Formula	Space group	Case	Method	Remark	Result	expt.
Mn2Co3GaS8	R-3m	-	PBEsol	not the ground state	lowest zone-center optical phonon frequency (negative if imaginary) 109.7 cm-1	-
hexagonal LiO	-	ε = +1.5% along [1-100], all other strain components zero	DD-r2SCANH	-	computed direct gap E_g,dir 6.626 eV; median photon energy hν for optical transitions 15.08 eV	unstrained LiO (P63/mmc): optical gap = 3.0 eV (powder, 295 K, UV/Vis diffuse reflectance)
YTaO4	P-4m2	-	PBEsol	-	formation energy -3.17 eV/atom	YTaO4 (M' monoclinic, P2/c): formation enthalpy = -2067 kJ/mol (powder, 298 K, oxide melt solution calorimetry with literature oxide enthalpies)
MgIn5O8	F-43m	-	vdW-DF-cx	doubtful: it includes the strain energy of another functional's geometry	formation energy -1.79 eV/atom	-
CuV2O6	P-1	-1.6% equibiaxial strain in (001)	rMS-RPBEl	-	largest local spin magnetic moment μ_spin 0.646 Bohr magnetons	unstrained CuV2O6 (triclinic, P-1): ordered moment = 0.7 μB (for Cu, 0 K, powder neutron diffraction with NMR extrapolation)
Li2BaSiO4	I-42m	-	PBEsol+D3(BJ)	-	m_e* 0.50 m0	-
GeSeTe	Immm	4.5 GPa	r2SCAN+D3(BJ)-ATM	-	DOS within ~0.2 eV of E_F 0.208 states/eV per atom	-
AcRuCoO6	P312	-	HSE06	-	largest local spin magnetic moment μ_spin 1.688 Bohr magnetons	-
Co4Cu3	I4/mmm	under uniaxial strain of -1% in the [100] direction	PBEsol	-	atomic volume 10.8 Å³ per atom	-
TlC4O2F2	P-1	under uniaxial strain of -0.75% in the [010] direction	r2SCAN	-	m_e* 1.07 m0	-
S	R-3m	1.5 GPa	rev-vdW-DF2	-	computed E_g 0.00 eV	S (Fddd) at ambient pressure: band gap = 2.5 eV
ZrTa3Pt2Ge4	Cm	ε = +1% along [001], all other strain components zero	HSE06	-	computed E_g 0.00 eV	-
HfV	Pm-3m	uudd state	WC	-	DOS within ~0.4 eV of E_F 1.340 states/eV per atom; largest local spin magnetic moment μ_spin 1.540 Bohr magnetons; energy relative to the ferromagnetically initialized solution -82.04 meV per V atom	-
Ba2SrTi3O9	Cm	-	vdW-DF-C09	-	m_e* 0.70 m0	-
NbVO4	Pmc21	-	PBEsol	-	magnetic moment 0.33 μ_B/atom	-
Ti5Co4Al	P4/mmm	-3% equibiaxial strain in (110)	r2SCAN	doubtful	DOS within ~0.2 eV of E_F 0.652 states/eV per atom	-
Ti4WCu3	P4/mmm	-	MS1	-	DOS within ~0.2 eV of E_F 0.785 states/eV per atom; DOS spin polarization near E_F 3.07 %; largest local spin magnetic moment μ_spin 0.768 Bohr magnetons	-
CaFeTeO6	P312	uud spin arrangement	TASK	-	magnetic moment 0.15 μ_B/atom	-
MnN2S2	P-3m1	-	evGW@r2SCAN	-	computed E_g 1.66 eV	-
Au5Al3	Cmmm	-	PBEsol	-	atomic volume 16.2 Å³ per atom	-
ScLiIn2	P4/mmm	-	optPBE-vdW	-	computed E_g 0.00 eV	-
LaCuO3	Pm-3m	8 GPa	r2SCAN	-	atomic volume 10.9 Å³ per atom	LaCuO3 (P4/mmm) at ambient pressure: volume = 11.59 Å³/atom (diffraction)
SrAuO2	C2/m	under uniaxial strain of -0.5% in the [010] direction	WC	doubtful	direction-averaged hole mass m_h (harmonic mean) 1.397 m0	-
Mn2CoS2O4	Cm	under uniaxial strain of -1.6% in the [010] direction	HISS	-	largest local spin magnetic moment μ_spin 2.943 Bohr magnetons	-